crystal, symmetry, system, functional, remark, result, experiment
AlMn, Pm-3m, -, PBE, -, density of states within about 0.2 eV of the Fermi energy 1.000 states/eV per atom; mean Fermi speed 2.603 10⁵ m/s; spin polarization around the Fermi energy -81.16 %; maximum site-projected spin moment 1.866 Bohr magnetons; polarization-averaged intraband plasma energy 4.608 eV; ρ0λ averaged over transport directions 8.479 10⁻¹⁶ Ω m², "AlMn (τ, P4/mmm): ordered moment = 1.94 μB (for Mn)"
H2MnO2, -, 2D slab, r2SCAN, -, electron affinity (EA) 1.24 eV, -
LiBSe2, Cm, at 10 GPa, PBEsol, -, longest Li bond length in the first coordination shell 2.448 Å; relative change in volume ΔV/V0 -20.09 %, -
MoSSe, -, "sheet, +1.5% biaxial strain in its plane", PET-OMat-S (machine-learned potential), without LO-TO splitting, highest-frequency Γ mode without LO–TO splitting 410 cm-1, -
BN, P-6m2, -, HSE06@PBE, -, calculated minimum direct band gap 5.855 eV, "BN (hexagonal (layered), P63/mmc): smallest direct gap = 6.42 eV (film, 300 K, photocurrent excitation spectroscopy)"
SnPbGe2, P-4m2, "-3% uniaxial strain along [001], other dimensions held", PBE, -, calculated E_gap 0.00 eV, -
Mn2Y2O7, Fd-3m, -, SevenNet-l3i5 (machine-learned potential), -, volume 11.6 Å³ per atom, "volume = 11.06 Å³/atom (298 K, diffraction)"
Pd5CoFe2, P4/mmm, "+1.5% biaxial strain in the (100) plane, other dimensions held", PET-OMat-S (machine-learned potential), -, E_strain 6.938 meV/atom; half-trace of the in-plane stress tensor (compression negative) 5.006 GPa, -
ordered Sc0.75Al0.25N, P4/mmm, -2.4% uniaxial strain along [110], PBEsol, without LO-TO splitting, highest-frequency Γ mode without LO–TO splitting 730 cm-1, -
Co6TiGe3Si3, P6mm, -, PBEsol, -, theoretical density 7.530 g/cm³; mean nearest-neighbour (NN) spacing 2.357 Å; lattice constant a 4.881 Å; cell length c 7.519 Å; average of the 20 shortest interatomic distances from the Ti site 2.965 Å, -
ZnNiW6, Pm-3, -, PBE, -, density of states within about 0.2 eV of the Fermi energy 0.779 states/eV per atom, -
Lu2Sc6CN, Fm-3m, -, PET-OMat-S (machine-learned potential), without LO-TO splitting, highest-frequency Γ mode without LO–TO splitting 310 cm-1, -
rutile ZnF2, -, -, SevenNet-l3i5 (machine-learned potential), -, bulk modulus B0 97 GPa, "bulk modulus = 110.54 GPa (rutile, 298 K, adiabatic, Hill average of single-crystal constants, ultrasonic pulse)"
Ge2Si, C2/m, -, PBE, -, frequency of the lowest Γ-point optical mode (negative values denote imaginary frequencies) 85.98 cm-1, -
ZnMnO2, Cm, -, PBEsol, -, volume 12.1 Å³ per atom, -
ordered In0.6Ga0.4Sb, Cm, +2.4% uniaxial strain along [100], mBJ, -, calculated E_gap 0.22 eV, -